DFT results

Cs3AgSe2 (R-3c) / r2SCAN+rVV10 / mean atomic volume 43.6 A^3/atom
MnFeSi2 (Immm) / r2SCAN / mean atomic volume 12.3 A^3/atom
ZnBeSi2N4 (I-4) / r2SCAN / mean atomic volume 9.3 A^3/atom
wurtzite GaAs / HSE06 / mean atomic volume 22.9 A^3/atom; vs lab value: GaAs (F-43m): volume 22.59 Å³/atom (diffraction)